Simulation summary

Mn2CSb [P63/mmc, hexagonal] / rev-vdW-DF2 / formation energy from the elements: 0.09 eV/atom
MgZn2O3 [P-3m1] / mBJ / calculated lowest direct bandgap: 3.418 eV [measured: MgZn2O3 (alloy, P63mc): band gap 3.99 eV (film, optical transmission)]